DFT results

PET-OMat-S (machine-learned potential) gives MgHg2S3 in P3m1, trigonal an E_f of -0.55 eV atom⁻¹.
r2SCAN predicts that a Hg_In center (next to 3 As and 1 P) in In2Ga2PAs3 in R3m, rhombohedral (1/8 substitution) (remark: doubtful: the moment doesn't fit the electron count, so bands are partly filled on this k-mesh) has a cell spin magnetic moment of 0.556 μ_B and a largest local magnetic moment (spin contribution) of 0.068 μ_B.
r2SCAN+D3(BJ) predicts that a Sb_Se center (site 7 of 7) in Nb2W2SSe7 in Pm, monoclinic (with 14.3% antimony) has a cell parameter a of 5.764 angstrom, a unit cell dimension b of 3.294 angstrom, a c-axis length of 13.47 angstrom, a ⟨d⟩ from the doped site to its 3 NNs of 2.934 angstrom and a lattice volume change on a per-atom basis of 1.738 %.
PBE gives the (11-20) face of germanium(II) sulfide in R3m, rhombohedral (5.6-Å-thick slab) an E_vac − E_CBM of 4.13 eV. When GeS (Pnma) is measured, the electron affinity is 4.11 eV (photoemission ionisation energy minus band gap).
PBEsol predicts that the (001) face of GeSiO4 in P21, monoclinic (14.1-Å-thick slab) has an E_surf of 1.58 J/m^2.
r2SCAN gives the (110) face of chalcopyrite Ga2PAs (17.7-Å-thick slab) a calculated minimum vertical band gap of 1.549 eV. In experiments on GaP0.5As0.5 (alloy, F-43m), the smallest direct gap is 2.04 eV (polycrystal, 1e+17 carriers per cm³, 300 K, electroreflectance).
HSE06@PBE gives a sheet of Si3H in P-3m1 (1 layer) a VBM depth below vacuum of 4.96 eV.
LDA predicts that a neutral S_Se center in Mo2S3Se in P3m1, trigonal (24-atom supercell, elemental reference states) (remark: doubtful: it includes the strain energy of another functional's geometry) has a formation energy E_f of -0.68 eV.
PBE gives NaLiTaNbO6 in R3 a polycrystalline shear modulus in the Voigt-Reuss-Hill approximation of 33.36 GPa, a Young's modulus (Voigt–Reuss–Hill average) of 83.95 GPa, an elastic modulus C11 of 207.2 GPa, an elastic modulus C12 of 99.08 GPa, an elastic modulus C13 of 13.81 GPa and an elastic modulus C33 of 41.56 GPa.
PW91 predicts that the (11-20) face of barium silicide in P6/mmm, hexagonal (8.2-Å-thick slab) (remark: doubtful: it includes the strain energy of another functional's geometry) has an E_surf of 0.29 J/m^2.
PBE predicts that the (10-10) face of tungsten mononitride in P63mc, hexagonal (10.0-Å-thick slab) (remark: doubtful: it includes the strain energy of another functional's geometry) has an E_surf of 0.98 J/m^2.
HSEsol gives Ga7As2P2Sb3 in P1, triclinic (remark: doubtful: it includes the strain energy of another functional's geometry) a mixing energy relative to Ga7As4Sb3 and Ga7P4Sb3 in the R3 structure of -0.481 meV per atom.
PET-OMAD-S (machine-learned potential) predicts that the (001) face of r-TiAl2 (6.1-Å-thick slab) has an E_surf of 1.70 J/m^2.
PW91 predicts that the (001) face of MnP-type molybdenum monoarsenide (9.6-Å-thick slab) has a workfunction of 4.63 eV.
WC predicts that the (110) face of Ni2AuBi in Fm-3m, cubic (8.9-Å-thick slab) has a near-Fermi-level density of states (DOS, window half-width ≈ 0.2 eV) of 0.789 states/eV per atom.
HSE06@PBE predicts that the (010) face of monoclinic zirconium oxide in P21/c, monoclinic (10.5-Å-thick slab) has an E_vac − E_CBM of 1.33 eV. In experiments on ZrO2 (phase not stated), the electron affinity is 2.4 eV.
PBEsol gives the (001) face of rock-salt scandium mononitride in Fm-3m, cubic (8.9-Å-thick slab) an E_surf of 1.35 J/m^2.
PET-OMAD-S (machine-learned potential) predicts that W4Te3SSe4 in Pm, monoclinic (remark: doubtful: it includes the strain energy of another functional's geometry) has an E_f of -0.41 eV atom⁻¹.
PBEsol predicts that a neutral Mg_Ag center in Mg4Ag3Au in Im-3m, cubic (64-atom supercell) has a near-Fermi-level density of states (DOS, window half-width ≈ 0.4 eV) of 0.285 states/eV per atom.
PBE+D3(BJ) gives a freestanding sheet of Pt3S2Se4 in C2/m, monoclinic (layer count 1) a cleavage energy of 0.60 J/m^2.
PBEsol+D3 gives Ba2SeS in P4/mmm, tetragonal a volume of 33.1 A^3/atom.
PBE0@PBE gives a freestanding sheet of Ge2AsP in Cm, monoclinic (N = 2 layers) (remark: doubtful) an E_vac − E_CBM of 3.49 eV.
PBEsol gives Co6Pd in C2/m, monoclinic a net magnetization of 1.47 μB/atom.
PBEsol+D3 gives a sheet of Janus SnSSe in P3m1 (3 layers) (remark: doubtful) a VBM depth below vacuum of 6.32 eV.